MACE-MPA-0 (machine-learned potential) predicts that La2YScO6 (space group P3m1) has a volume per atom of 14.5 Å³ per atom.

r2SCAN+D3(BJ) predicts that indium metal (space group R-3m) has a volume per atom of 26.2 Å³ per atom. In the lab, In (I4/mmm) shows a volume of 25.49 Å³/atom (diffraction).

PBE+D3(BJ) predicts that PtZnSb3 (space group I4mm) has a volume per atom of 21.3 Å³ per atom.

rev-vdW-DF2 gives FeS (space group P-62c) a volume per atom of 12.7 Å³ per atom. In the lab, FeS (P63/mmc) shows a volume of 14.47 Å³/atom (diffraction).

rev-vdW-DF2 gives CuSn2ZnO4 (space group Imm2) (at 3 gigapascals) a volume per atom of 15.5 Å³ per atom.

SevenNet-l3i5 (machine-learned potential) predicts that In2GeSiO7 (space group Cm) (under biaxial strain of +1% in the (010) plane) has a volume per atom of 13.0 Å³ per atom.

SevenNet-0 (machine-learned potential) predicts that pyrochlore lutetium dititanate has a volume per atom of 11.5 Å³ per atom.

GFN1-xTB (tight binding) predicts that Ti4AlN3 (space group P63/mmc) (-2.4% uniaxial strain along [11-20]) has a volume per atom of 10.1 Å³ per atom. As measured, unstrained Ti4AlN3 (P63/mmc) has a volume of 11.33 Å³/atom (diffraction).

r2SCAN+SOC gives Pb3SiGe4 (space group P-43m) a volume per atom of 28.8 Å³ per atom.

PBE predicts that HfTa3C4 (space group Pm-3m) (at 5 gigapascals) has a volume per atom of 11.3 Å³ per atom.

PBEsol gives W2CoPt (space group Pmm2) a volume per atom of 14.0 Å³ per atom.

SevenNet-l3i5 (machine-learned potential) gives Sc2GaAlO6 (space group R3) a volume per atom of 10.7 Å³ per atom.